Computed values

At the DFT-r2SCAN level, the BaAg$_{3}$ZnTa$_{3}$O$_{12}$ (13$\bar{4}$1) surface (space group R$\bar{3}$, No. 148) shows a surface energy per unit area of 0.88 J/m^2.
According to DFT-r2SCAN, HfTi2Ga (space group Cmcm) has a bulk modulus B of 109 GPa.
According to DFT-r2SCAN, Ba$_{3}$Ti$_{3}$O$_{6}$(BO$_{3}$)$_{2}$ (space group P31m, No. 157) has a density of 4.95 g/cc and an atomization energy per atom of 6.55 eV atom⁻¹.
According to DFT-r2SCAN, the calcium selenide (10$\bar{1}$1) surface (space group P6$_{3}$/mmc, No. 194) has a surface energy per unit area of 0.78 J/m^2.
At the r2SCAN+rVV10 level, Be$_{3}$SiPS$_{2}$Cl$_{3}$ (space group Fmm2, No. 42) shows a formation enthalpy of -1.19 eV atom⁻¹.
At the revTPSS level, Ta$_{3}$Au (space group P4/nmm, No. 129) shows a formation enthalpy of -0.09 eV atom⁻¹.
At the DFT-HSE06 level, Na$_{2}$Sr$_{2}$Th$_{3}$N$_{6}$ (space group R$\bar{3}$m, No. 166) shows a computed E$_{gap}$ of 2.20 eV.
At the DFT-r2SCAN level, the (0001) surface of La3InTh2N4 (space group P63/mmc) shows a surface energy per unit area of 0.93 J/m^2.
According to r2SCAN+rVV10, Mg$_{4}$Te$_{3}$Se (space group P$\bar{4}$m2, No. 115) has a total magnetic moment per atom of 0.00 μB/atom.
According to r2SCAN+U+rVV10, LiCa$_{2}$Mg$_{12}$Ni$_{4}$AlO$_{20}$ (space group C2/m, No. 12) has a minimum interband spacing to the next-higher band over near-edge electron states of 0.00 eV, an electron effective mass in the lightest direction of 2.00 m_e, a maximum directional electron effective mass of 37.33 m_e, an energy separation between the CBM and the opposite-spin conduction band edge of 0.00 eV, a vertical energy gap from the conduction band edge to the next band up of 0.02 eV and a minimum splitting between the top two valence bands near the VBM of 0.00 eV.
At the G0W0 from r2SCAN, before the exciton level, Pd(SeO$_{3}$)$_{2}$ (space group P2$_{1}$/c, No. 14) shows a computed E$_{g}$ (G0W0, no excitonic correction) of 3.03 eV.
At the r2SCAN+rVV10 level, BBO (space group Aea2, No. 41) shows a V/N of 13.8 Å³/atom. Experiment gives BaB2O4 (R3c) a volume of 13.84 Å³/atom (123 K, diffraction).
At the DFT-r2SCAN level, the copper metaphosphate (100) surface (space group C2/c, No. 15) shows a surface energy per unit area of 0.11 J/m^2.
At the DFT-r2SCAN level, Sr$_{12}$GdBi$_{11}$Cu$_{12}$S$_{36}$ (space group Pm, No. 6) (remark: the magnetic order is undecided) shows a total magnetic moment per atom of 0.10 μB/atom.
At the r2SCAN+rVV10 level, the Pt$_{5}$Ge (0001) surface (space group P$\bar{3}$m1, No. 164) shows a surface energy per unit area of 1.67 J/m^2.
According to r2SCAN+rVV10, LiLaBi$_{4}$O$_{12}$ (space group P2$_{1}$/m, No. 11) has a computed E$_{gap}$ of 1.65 eV.
According to DFT-r2SCAN, thulium hafnate (space group Ama2, No. 40) has a static ε$_{r}$ of 23.1.
According to DFT-r2SCAN, KV3O8 (space group P21/m) has a bulk modulus B of 29 GPa.
According to DFT-r2SCAN, La2Zn4ThO4S5 (space group P-4m2) has a G-modulus of 47.6 GPa and a Young's modulus of 121 GPa.
At the DFT-HSE06 level, Al$_{3}$VO$_{6}$ (space group P2, No. 3) shows a computed smallest direct band-gap energy E$_{g}$,dir of 2.83 eV.
According to DFT-r2SCAN, Ti$_{33}$N$_{40}$ (space group P$\bar{1}$, No. 2) has a G-modulus of 178 GPa and a Young's modulus of 433 GPa.
According to DFT-HSE06, beta-yttrium disilicate (space group C2/m, No. 12) has a computed smallest direct band-gap energy E$_{g}$,dir of 6.59 eV and a computed E$_{gap}$ with SO coupling of 6.59 eV.
According to r2SCAN+rVV10, rhombohedral double perovskite Ba$_{2}$BiTaO$_{6}$ has a density of 8.07 g/cc, an energy relative to competing phases of 4 meV/atom and an atomization energy per atom of 6.05 eV atom⁻¹.
According to DFT-r2SCAN, BeAl2O4 (space group Pnma) has a total magnetic moment per atom of 0.00 μB/atom.